Computed values

Task: estimate the PBEsol result for TaF3Cl [Pm-3m].
Answer: volume 13.1 Å3/atom

Q: What does r2SCAN+D3(BJ)-ATM give for C8H4Cl2N2 [C2/c, no. 15]?
A: The volume is 12.1 Å3/atom.
Experimentally, it has a volume of 12.25 Å³/atom (120 K, diffraction).